Simulation summary

Q: What does DFT-r2SCAN give for a V_{W}^{0} center (site 1 of 2) in Ti2W3N5 (space group P-6m2, hexagonal) (relative to the pure elements, supercell of 40 atoms)?
A: The E_form is 2.8 eV.

Q: What does DFT-HSE06 give for Ga2Al3N5(010) (space group C2/m, monoclinic) (8.2-Å-thick slab)?
A: The calculated smallest direct gap is 3.453 eV.
When Ga2Al3N5 (alloy, P63mc) is measured, the band gap is 5.0 eV (film, 10 K, band-edge photoluminescence peak).

Q: What does DFT-r2SCAN give for a V_{O}^{0} center (next to 2 Ni and 2 Zn) in NiZn2O4 (space group Imma, orthorhombic) (28-atom simulation cell)?
A: The mean density of states in a window of roughly ±0.4 eV centred on E_F is 0.242 states/eV per atom, the near-E_F spin polarization is 17.65 %, the net spin magnetization integrated over the cell is 2.477 μB and the largest on-site spin moment is 0.768 μB.

Task: estimate the DFT-r2SCAN result for VCoGe(100) (space group Pnma, orthorhombic) (14.9-Å-thick slab).
Answer: mean density of states in a window of roughly ±0.2 eV centred on E_F 0.578 states/eV per atom

Q: What does DFT (LDA) give for HgBiAs(11-20) (space group P3m1, trigonal) (8.2-Å-thick slab)?
A: The valence band maximum below the vacuum level is 4.7 eV.

Task: estimate the MACE-MPA-0 (machine-learned potential) result for Mo2CrRuN4 (space group P-3m1) (remark: doubtful: the cell is unstable against strain in DFT).
Answer: elastic stiffness constant C44 123.6 GPa, Poisson's ratio (Voigt–Reuss–Hill average) 0.312, longitudinal sound velocity v_l (polycrystalline) 7.765 km s⁻¹, speed of sound (shear waves, polycrystal) 4.059 km s⁻¹ and Debye temperature derived from elastic moduli 637.3 K

Task: estimate the DFT-PBEsol result for a Li_{i}^{0} center in SrZrGeO5 (space group C2/c, monoclinic) (relative to the pure elements, supercell of 32 atoms).
Answer: E_form 0.5 eV

Task: estimate the DFT-HSE06 result for Hf2Pd2Au(001) (space group Cmcm, orthorhombic) (9.7-Å-thick slab).
Answer: WF 4.2 eV

Task: estimate the DFT (LDA) result for CoPS(100) (space group P21/c, monoclinic) (10.7-Å-thick slab).
Answer: electron affinity χ 4.8 eV

Task: estimate the HISS result for Fe2Co5Ge(100) (space group Pbam, orthorhombic) (12.2-Å-thick slab) (remark: doubtful).
Answer: WF 4.0 eV

Task: estimate the DFT-r2SCAN result for the (001) surface of AgAuTe (space group C2/m) (11.1 Å film).
Answer: electron affinity χ 5.0 eV

Task: estimate the DFT (LDA) result for Zr4CuSe4S4 (space group F-43m, cubic) (remark: doubtful: it includes the strain energy of another functional's geometry).
Answer: formation enthalpy -1.4 eV atom⁻¹

Task: estimate the DFT (LDA) result for RuNi4(110) (space group I4/m, tetragonal) (11.9-Å-thick slab).
Answer: WF 4.6 eV

Task: estimate the DFT-PBEsol result for Ta6W5Ru(001) (space group Immm, orthorhombic) (6.8-Å-thick slab).
Answer: mean density of states in a window of roughly ±0.2 eV centred on E_F 1.093 states/eV per atom

Task: estimate the r²SCAN+D3(BJ)-ATM result for Mg3RuRh2Sn3(10-10) (space group P-62m, hexagonal) (19.5-Å-thick slab).
Answer: specific surface energy 1.5 J m-2

Task: estimate the r²SCAN+D3(BJ) result for ZrTiTe6 (space group P-1, triclinic).
Answer: volume per atom 28 Å3/atom